PET-OMAD-S (machine-learned potential) predicts that SnSTe (space group R-3m) (remark: doubtful: it includes the strain energy of another functional's geometry) has a heat of formation of -0.19 eV atom⁻¹.
r2SCAN meta-GGA gives Sc2AuAg (space group Pmma) a heat of formation of -0.45 eV atom⁻¹.
OFR2 predicts that Mg3Se2Te (space group Immm) has a cell volume per atom of 21.8 Å³/atom.
r2SCAN+rVV10 predicts that AgBaSbSr (space group F-43m) has an energy at which optical absorption first reaches 10 per micrometre of 0.740 eV, a R(589 nm) of 30.31 %, a 589 nm refractive index of 2.903, an absorption index k at 589 nm of 1.195, a 193 nm refractive index of 0.894 and an absorption index k at 193 nm of 1.505.
DFT (PBEsol) gives TaCo2Al (space group Fm-3m) (+1% biaxial strain in the (001) plane, other dimensions held) (remark: doubtful) a spin polarization P close to the Fermi level of 27.98 %.
SevenNet-0 (machine-learned potential) gives TiNbMn4 (space group P-3m1) a heat of formation of -0.27 eV atom⁻¹.
PET-OMat-S (machine-learned potential) predicts that AlBiTe (space group Pnma) (remark: doubtful: it relaxed to a cell whose proportions differ from the given one's by over 8%) has a bulk modulus B_0 of 20 GPa.
r2SCAN0 gives BrCl14Sb3 (space group I4/m) a theoretical lowest direct bandgap of 2.151 eV.
HSE06 hybrid DFT gives Al7Co2Ni3Pt2 (space group P4/mmm) (+2% isotropic strain within the (001) plane) (remark: doubtful) a cell volume per atom of 12.4 Å³/atom.
r2SCAN meta-GGA predicts that Au5PbZn4 (space group P4/mmm) has a cell volume per atom of 17.3 Å³/atom.
rVV10 gives C20H20S2 (space group P-1) (pressure: 2 GPa) a lowest Γ-point phonon frequency excluding acoustic modes (imaginary reported as negative) of 69.36 cm^-1.
rev-vdW-DF2 predicts that PtSe2Te2Zr (space group P-3m1) has a heat of formation of -0.63 eV atom⁻¹.
DFT (PBEsol) predicts that In4PdSc5 (space group P4/mmm) (keeping the Sc5PdGe4 lattice) has an average DOS within approximately ±0.2 eV of the Fermi level of 0.729 states/eV per atom.
PET-MAD-S 1.6+D3(BJ) (machine-learned potential) gives C6Cl2N2S4 (space group P21/c) (pressure: 6 GPa) a cell volume per atom of 13.3 Å³/atom. When C6Cl2N2S4 (P21/c) at ambient pressure is measured, the volume is 16.90 Å³/atom (293 K, diffraction).
PET-OMat-S (machine-learned potential) gives Ti5W4 (space group P-3m1) a lowest Γ-point phonon frequency excluding acoustic modes (imaginary reported as negative) of 63.34 cm^-1.
vdW-DF2 predicts that HfS2SnTe2 (space group P-3m1) has a cell volume per atom of 29.9 Å³/atom.
DFT (PBEsol) predicts that GeSi5 (space group P-3m1) (uniaxial [0001] strain of +1%) (remark: without LO-TO splitting) has a highest-frequency Γ mode without LO–TO splitting of 499 cm^-1.
r2SCAN meta-GGA gives Li3Ru2Y (space group P6/mmm) a heat of formation of 0.12 eV atom⁻¹.
DFT (PBEsol) gives Ir2NbO8V (space group Cmm2) a heat of formation of -1.79 eV atom⁻¹.
HSE06 hybrid DFT gives F6NNaRb2 (space group Fm-3m) (remark: doubtful) a m_h* (harmonic average over directions) of 6.298 m_e.
HSE06 hybrid DFT predicts that Rh5Co (space group P-3m1) (-0.5% biaxial strain in the (0001) plane) has an average DOS within approximately ±0.2 eV of the Fermi level of 0.729 states/eV per atom, a spin polarization P close to the Fermi level of -13.59 % and a maximum site-projected spin moment of 2.318 μB.
r2SCAN meta-GGA gives L12 Au3Cu (-2% isotropic strain within the (111) plane) a lattice parameter a of 3.995 angstrom, a density of 17.06 g/cc, an average nearest-neighbor distance ⟨d_NN⟩ of 2.781 angstrom, a shortest Cu–neighbor distance in the first coordination shell of 2.781 angstrom, a longest Cu–neighbour distance in the first coordination sphere of 2.868 angstrom and a perpendicular strain ε_⊥ along the (111) normal of 2.568 %. Experimentally, unstrained Au3Cu (cP4, Pm-3m) has a = 3.985 Å.
PBEsol+D3 predicts that carbon dioxide-III (ε = +2.4% along [100], all other strain components zero) (remark: doubtful: the differences between the cells may be largely numerical noise or rounding) has a conduction-band effective mass of 1.68 m_e.
r2SCAN+rVV10 predicts that Ge3Nb2Zr2 (space group C2/m) has a heat of formation of -0.51 eV atom⁻¹.